How well do first-principles methods describe (C6H6O2)(C10H2N4) (P-1)?

Volume. Calculations give 10.67 Å³/atom with r2SCAN+rVV10. Measurements give 11.19 Å³/atom (100 K, diffraction).